LiAlW4Si7N16 (R-3m) | hybrid DFT (HSE06) | calculated band gap 2.44 eV
InSnI3 (Pnma) | hybrid DFT (HSE06) | calculated band gap 1.54 eV
WCs2O2F4 (Cm) | hybrid DFT (HSE06) | calculated band gap 5.89 eV
thortveitite-type lutetium disilicate | hybrid DFT (HSE06) | calculated band gap 6.54 eV; vs experiment: optical gap = 7.15 eV (10 K, exciton peak in synchrotron VUV luminescence excitation)
ordered RbLiHg0.5Cd0.5S2 (P-4m2) | hybrid DFT (HSE06) | calculated band gap 2.47 eV
RuVLiSi (P4/nmm) | DFT (r2SCAN) | calculated band gap 0.00 eV
ScHO (R-3m) | hybrid DFT (HSE06) | calculated band gap 3.25 eV
Ag2CuAsSe2S2 (Pmn21) | hybrid DFT (HSE06) | calculated band gap 0.87 eV
scheelite hafnium germanate | hybrid DFT (HSE06) | calculated band gap 6.21 eV
Lu2CaO4 (Fd-3m) | r2SCAN0 | calculated band gap 6.51 eV
MgTa2N4 (Cmcm) | hybrid DFT (HSE06) | calculated band gap 1.33 eV
Bi3Li4 (Pmmm) | vdW-DF3-opt2 | calculated band gap 0.00 eV
Zr2Be2Ba4NaB6O18ICl2 (P42nm) | DD-r2SCANH with spin-orbit coupling | calculated band gap 7.16 eV
Sc2CsSbO6 (R-3) | DD-RSH-CAM with spin-orbit coupling | calculated band gap 7.51 eV
Ga2Zr (Cmmm) | DFT (r2SCAN) | calculated band gap 0.00 eV
Al3CuAs2Te2 (P-4m2) | hybrid DFT (HSE06) | calculated band gap 1.58 eV
MgGeTeO6 (P42nm) | hybrid DFT (HSE06) | calculated band gap 3.22 eV
RbSc2NbO6 (C2/m) | PBE0 | calculated band gap 5.95 eV
WVAlO6 (P42nm) | r2SCAN+U | calculated band gap 1.00 eV
VOF3 (I41/a) | DD-r2SCANH | calculated band gap 7.71 eV
ordered K1.5Li0.5BeF4 (P-3m1) | DFT (r2SCAN) | calculated band gap 8.32 eV
NiCu2SiO4 (P2/m) | r2SCAN+U | calculated band gap 2.08 eV
HfPbCl6 (P42/m) | r2SCAN+rVV10 | calculated band gap 3.83 eV
Ga2BeGeN4 (I-42m) | hybrid DFT (HSE06) | calculated band gap 3.89 eV
Li6TaTe4I3 (R3) | hybrid DFT (HSE06) | calculated band gap 2.70 eV
TcMoZr2 (Fm-3m) | DFT (PBEsol) | calculated band gap 0.00 eV
MoKF7 (R3) | hybrid DFT (HSE06) | calculated band gap 5.33 eV
KTl2LaS3 (P21/m) | an optimally tuned hybrid with spin-orbit coupling | calculated band gap 2.45 eV
YNb3O6 (P6322) | hybrid DFT (HSE06) | calculated band gap 2.28 eV
V3Mg3SrTlO12 (C2/c) | DFT (r2SCAN) | calculated band gap 3.38 eV
SiAs2S4 (C2) | DD-r2SCANH with spin-orbit coupling | calculated band gap 2.68 eV
K10SnP4O16 (P1) | r2SCAN+rVV10 | calculated band gap 4.36 eV